LaPt5As (space group P4/mmm); PET-OMat-S (machine-learned potential); volume: 18.3 Å³/atom
Pb5SnZnSe7 (space group R3m), pressure: 6 GPa; SOGGA11; volume: 24.4 Å³/atom
BaLa2CdS5 (space group I4/mcm); PET-OMat-S (machine-learned potential); volume: 25.9 Å³/atom
Zr6RuSe (space group P-1); MACE-MPA-0 (machine-learned potential); volume: 21.6 Å³/atom
In3Ga3N3PAs2 (space group P1), pressure: 1.5 GPa; r²SCAN; volume: 18.3 Å³/atom
Hf2CoSi2 (space group C2/m), biaxial ε∥ = -1.5%, (001) plane; SevenNet-0 (machine-learned potential); volume: 15.4 Å³/atom
ScTa2Ga4 (space group I4/mmm), biaxial ε∥ = +0.75%, (001) plane; r2SCAN+SOC; volume: 17.3 Å³/atom
SOI2 (space group P2_1/m); DFT-LDA (remark: doubtful); volume: 25.3 Å³/atom
HgPb2Sn3Te5Se (space group Cm); r²SCAN; volume: 31.9 Å³/atom
B1 CeN; r²SCAN; volume: 16.0 Å³/atom [measured: volume = 15.73 Å³/atom (diffraction)]
BaScAuTe3 (space group Cmcm), biaxial ε∥ = -0.8%, (001) plane; PET-OMat-S+D3(BJ) (machine-learned potential); volume: 29.0 Å³/atom
Ti4NbW3Cu4 (space group Pmm2); r²SCAN; volume: 14.8 Å³/atom
Ca2ScBiO6 (space group Fm-3m); GGA-PBEsol; volume: 13.5 Å³/atom
La6Co2Ni (space group P-31m); HISS; volume: 32.7 Å³/atom
ZrNb5Ir2 (space group P-4m2); GGA-PBEsol; volume: 17.0 Å³/atom
ScNbZr6 (space group P-6m2); GGA-PBEsol; volume: 21.8 Å³/atom